First-principles data

## uranyl metaborate (UB2O6) (space group C2/c, #15)
GGA-PBEsol results
ε_s: 7

## Y3PbN (space group Pm-3m, #221)
r²SCAN results
volume: 22 Å3/atom

## YScBrCl2 (space group C2/m, #12)
r2SCAN+rVV10 results
net magnetization: 0.0 μ_B/atom

## Sr2AsCl (space group R-3m, #166)
DD-r2SCANH with spin-orbit coupling results
calculated energy band gap: 2.6 eV

## RbZn4As3 (space group P4/mmm, #123)
HSE results
calculated smallest direct gap: 0.69 eV
observed: band gap 0.58 eV (polycrystal, Arrhenius fit of intrinsic resistivity above 595 K)

## LiSr2NCl2 (space group P-3m1)
an independent-particle absorption spectrum (r2SCAN, shifted to HSE06's gap) results
birefringence at 589 nm: 0.008
refractive index n (λ = 589 nm): 2.02
calculated absorption onset relative to the band gap: 0.01 eV

## NaHg (space group Pm-3m, #221)
r²SCAN results
volume: 25 Å3/atom
observed: NaHg (Cmcm): volume 25.26 Å³/atom (diffraction)

## Ba3NbAs3Se (space group Pnma, #62)
r2SCAN+rVV10 results
ΔH_f: -1.4 eV atom⁻¹

## beta-indium monoselenide
r2SCAN+rVV10 results
mean effective mass m* of the heavier charge carrier: 0.32 m_0

## CdReCO6 (space group P-1, #2)
r²SCAN results
density: 4.96 g/cm³
energy relative to competing phases: 89 meV atom⁻¹
atomization energy per atom: 5.23 eV atom⁻¹

## ThRu (space group Pm-3m, #221)
DFT-LDA results
net magnetization: 0.0 μ_B/atom

## CuTh3PO5 (space group P3m1, #156)
r²SCAN results
ΔH_f: -3.2 eV atom⁻¹